Simulation summary

At the PBE+D3(BJ) level, AlPS4 in I222 shows a lowest zone-center optical phonon frequency (negative if imaginary) of 79.40 cm-1, a mean clamped-ion dielectric constant of 4.435 and a directionally averaged long-wavelength refractive index of 2.106.

At the LDA level, Ti2ZrS3Se3 in P3m1 (+3% strain applied along the [1-100] axis) shows an E_strain of 6.160 meV per atom and an applied uniaxial stress (σ > 0 for tension) of 3.292 GPa.

According to PBE, Ni4AgZn5 in P4/mmm (-1.5% strain applied along the [110] axis) has a mean atomic volume of 12.8 Å³ per atom.

At the PBE level, BaPbTi2O6 in Pmm2 shows a static relative permittivity of 41.4.

At the r2SCAN level, NbVN2 in P3m1 shows a calculated band gap of 0.00 eV.

According to PBEsol, Fe2PtNi in I4/mmm has a magnetization M of 1.60 μ_B/atom.

According to PBE+D3(BJ), ordered WSe0.5Te1.5 in P3m1 (pressure: 2 GPa) has a unit-cell edge length a of 3.414 angstrom, a lattice parameter c of 13.24 angstrom, a density ρ of 10.30 g/cm³, a mean nearest-neighbor separation of 2.656 angstrom, a minimum first-shell distance around Te of 2.705 angstrom and a longest Te bond length in the first coordination shell of 2.715 angstrom.

According to PBEsol, TiP in P6_3/mmc has an E_form of -1.14 eV/atom. Measurements on TiP (P63/mmc) find a formation enthalpy of -283 kJ/mol, or -1.47 eV/atom (hexagonal, 298 K).

At the PBEsol level, Na3As-type Li3P shows a calculated band gap of 0.59 eV.

According to PET-OMat-S (machine-learned potential), IrNiGeSi in Pm has an E_form of -0.44 eV/atom.

At the PBEsol level, TaNb2CN2 in P3m1 (+1.5% biaxial strain in the (0001) plane, other dimensions held) shows a density of states N(E) averaged over approximately EF ± 0.2 eV of 0.415 states/eV per atom, an E_strain of 11.33 meV per atom and an avg. in-plane stress (+ = tension) of 11.06 GPa.

According to r2SCAN, ScTaO4 in Cmc2_1 (+1.5% strain applied along the [010] axis) has a longest Sc bond length in the first coordination shell of 2.519 angstrom and an avg. transverse strain εT of -0.405 %.

At the PBE level, a sheet of Bi2Te2S (+3.6% uniaxial strain along a shortest lattice vector, other dimensions held) shows a lowest zone-center optical phonon frequency (negative if imaginary) of 31.10 cm-1.

At the PET-OMat-S (machine-learned potential) level, Zr3Si3N8 in R-3m shows a mean atomic volume of 11.1 Å³ per atom.

At the PBEsol level, Nb in Im-3m shows a density of states N(E) averaged over approximately EF ± 0.2 eV of 1.468 states/eV per atom, an average Fermi velocity of 5.773 10⁵ m/s, a shear modulus (VRH average) of 29.89 GPa, a polycrystalline Young's modulus (Hill) of 85.05 GPa, an elastic constant C11 of 264.7 GPa and an elastic constant C12 of 143.1 GPa. When it is measured, the shear modulus is 37.5 GPa (bcc, polycrystal, 298 K, commercial purity), the Young's modulus is 105 GPa (bcc), the C11 is 246.5 GPa (bcc, single crystal, 300 K, adiabatic) and the C12 is 135 GPa (bcc).

According to PBEsol, ordered W0.5Mo0.5N in R3 (ε_biax = -1.2% in the (11-20) plane) has a lattice parameter c of 16.86 angstrom, a density ρ of 13.15 g/cm³, a mean nearest-neighbor separation of 2.147 angstrom, a minimum first-shell distance around W of 2.140 angstrom, a longest W bond length in the first coordination shell of 2.153 angstrom and an out-of-plane strain ε⊥ for the (11-20) orientation of 1.010 %.

At the rev-vdW-DF2 level, Ge2BiSb3Te8 in Pm (remark: doubtful: the gap is so narrow that the bands may be inverted) shows an electron effective mass m* of 0.12 m0.

At the r2SCAN level, CaZrO3 in I4/mcm (remark: doubtful: it includes the strain energy of another functional's geometry) shows an E_form of -3.57 eV/atom. When CaZrO3 (Pnma) is measured, the formation enthalpy is -1765.2 kJ/mol (298 K).

At the LDA level, CaSnCl4 in P4/nmm shows an electron effective mass m* of 0.60 m0.

At the PBE+D3(BJ) level, ReSSe in P-1 shows a longest Se bond length in the first coordination shell of 2.620 angstrom.

According to PET-OMat-S (machine-learned potential), Cu2NiIn in F-43m has an E_form of 0.00 eV/atom.

At the revPBE level, Ta2NbN3 in R32 shows an E_form of -1.20 eV/atom.

At the PET-MAD-S 1.6 (machine-learned potential) level, InGaAlSb3 in Imm2 (+1% strain applied along the [001] axis) shows a lowest zone-center optical phonon frequency (negative if imaginary) of 46.94 cm-1.

At the PBEsol level, ordered LiTa0.5Nb0.5O3 in R3 shows a unit-cell edge length a of 5.201 angstrom, a lattice parameter c of 14.19 angstrom, a density ρ of 5.753 g/cm³, a mean nearest-neighbor separation of 1.948 angstrom, a minimum first-shell distance around Nb of 1.894 angstrom and a longest Nb bond length in the first coordination shell of 2.109 angstrom.

At the PBEsol level, TiSiO4 in P2/c shows a mean atomic volume of 9.9 Å³ per atom.

According to r2SCAN, SrGa2 in P6/mmm (-1.5% uniaxial strain along [1-100]) has an avg. transverse strain εT of 0.225 %.

At the PBE level, Li2InCl5 in I4/m shows an elastic constant C11 of 44.97 GPa, an elastic constant C12 of 6.26 GPa, an elastic constant C13 of 11.73 GPa, an elastic constant C33 of 49.97 GPa and an elastic constant C44 of -3.26 GPa.

At the PET-OMAD-S (machine-learned potential) level, ordered K0.5Li0.5Te in P6_3/mmc shows a lowest zone-center optical phonon frequency (negative if imaginary) of -32.72 cm-1.

According to MACE-MPA-0 (machine-learned potential), Zn4S3O in Cm has an E_form of -0.92 eV/atom.

According to r2SCAN, Sn2HfGeN4 in Cm has a mean atomic volume of 15.4 Å³ per atom.

At the vdW-DF-cx level, GeBi2Sb2I2 in R-3m (ε_biax = -0.8% in the (0001) plane) shows a calculated band gap of 0.19 eV.

At the PBE level, fluorite-type AuAl2 shows a mean atomic volume of 18.6 Å³ per atom. Experiment gives AuAl2 (Fm-3m) a volume of 18.00 Å³/atom (diffraction).